Simulation summary

MgCd2HgS4 (space group I-42m), +1.6% uniaxial strain along [100], other dimensions held by DFT (PBEsol) => directional harmonic mean hole mass ⟨1/mh*⟩⁻¹ 0.368 m₀, median optical excitation energy 5.302 eV, E(ε) − E(0) 1.157 meV per atom, σ (uniaxial, tension positive) 1.138 GPa
argentic fluoride (AgF2) (space group No. 64), +1% (010) biaxial strain by DFT-LDA => V/N 13.0 Å3/atom [experiment: unstrained AgF2 (Pbca): volume = 13.59 Å³/atom (diffraction)]
hcp aluminium by DFT-LDA => bulk modulus 85 GPa [experiment: Al (Fm-3m): bulk modulus = 70 GPa (approximate)]
C5H7N3O3 (space group No. 14), P = 6 GPa by rVV10 (remark: without LO-TO splitting) => highest-frequency Γ mode without LO–TO splitting 3184 cm-1
Ti2Co2Ag (space group No. 127), in the unit cell of Hf2Co2Ag by PET-OMat-S (machine-learned potential) => second-order elastic constant C44 30.67 GPa, Poisson's ratio (Voigt–Reuss–Hill average) 0.322, polycrystalline longitudinal sound velocity 4.114 km/s, transverse sound velocity vt of the polycrystalline aggregate 2.107 km/s, Debye temperature (elastic) 278.1 K
K2NiF4-type Ca2GeO4 (space group I4/mmm) by WC => me* 0.42 m₀
FePt3Pd12 (space group No. 123), P = 10 GPa by DFT (PBEsol) => magnetic moment 0.33 Bohr magnetons per atom
CsCrSb2S7 (space group No. 5), parallel magnetic moments by PBEsol+U => V/N 29.6 Å3/atom
chalcopyrite cadmium tin diarsenide, -0.75% (110) biaxial strain by DFT (r2SCAN) => V/N 28.1 Å3/atom
NpSn3 (space group No. 221) by optPBE-vdW => magnetic moment 0.00 Bohr magnetons per atom
CuAlSSe (space group I212121), +3% biaxial strain in the (010) plane by hybrid DFT (HSE06) => V/N 20.6 Å3/atom
Sn2Sb2Te3S2 (space group No. 8), biaxially strained by -4.5% in the (100) plane, cell otherwise fixed by DFT (r2SCAN) => calculated energy band gap 0.00 eV
Ni3Au4 (space group No. 139), +1.2% axial strain in the [100] direction by DFT (r2SCAN) => calculated energy band gap 0.00 eV
Pt3Ag7 (space group No. 38) by DFT (PBEsol) => E_form 0.03 eV atom⁻¹
Pb3TaTi2O9 (space group No. 164), in the unit cell of Ba3TaTi2O9 by DFT-LDA => mean density of states in a window of roughly ±0.4 eV centred on EF 0.261 states/eV per atom
Co5Al6 (space group No. 71) by hybrid DFT (HSE06) => calculated energy band gap 0.00 eV